First-principles data

Calculations on Hg3In2Se6 [C2] with r²SCAN+rVV10 yield a volume of 28 Å³/atom.
Calculations on the Co6Al19(20-1) surface [C2/m] (ISPIN = 1) with DFT-r2SCAN yield a work function of 4.0 eV.
With the study of a defect (r²SCAN+rVV10, along one configuration coordinate), we obtain for Ga_{Ge} in Ge4SiSe6 [Cc] a defect's Huang-Rhys factor of 49.5 and a room-temperature width of the acceptor's emission band of 0.44 eV.
Calculations on alpha-cristobalite SiO2 with r²SCAN+rVV10 yield a volume of 13 Å³/atom. Measurements on SiO2 (P41212) find a volume of 14.35 Å³/atom (diffraction).
With r²SCAN, against HSE06's band edges, we obtain for Li on Ca's site in CaO3 [Aea2] a defect's acceptor level, above the valence-band top of 1.55 eV and a defect's deepest level, from the nearer band edge of 1.55 eV.
With DFT-r2SCAN, we obtain for SrAlSiN3 [P21] an energy of formation of -1.5 eV/atom.
With DFT-r2SCAN, we obtain for interstitial O in MgZr3N [Pm-3m] a binding energy of one added O atom of 4.87 eV, a volume that one added O atom takes up of 1.7 Å³ and a change of the cell's net moment with one O atom added of 0.00 μB.
With HSE06 with spin-orbit coupling where it matters, averaged at 300 K, over all directions, we obtain for In2GeTe4 [I-4] a mean hole mass in HSE06 of 0.92 mₑ.
With DFT-r2SCAN, we obtain for the (01-12) surface of Rb2LiGaF6 [R-3m] a semilocal electron affinity of -0.03 eV and a semilocal ionisation energy of 7.44 eV.
Calculations on the CuBC4N4(110) surface [P-43m] with DFT-r2SCAN yield an adsorption energy of whole H2 in r2SCAN of -0.11 eV.
With DFT-r2SCAN, we obtain for L12 Pd3Au (remark: the magnetic order is undecided) a largest atomic moment of 0.25 μB, a magnetisation of 0.14 T, a size of the spin polarisation at Fermi level of 34 % and a lead of parallel spins over the best other order of 3 meV per magnetic atom.
With DFT-HSE06, we obtain for Mg3ZnS4 [Pmn21] a calculated band gap of 4.3 eV.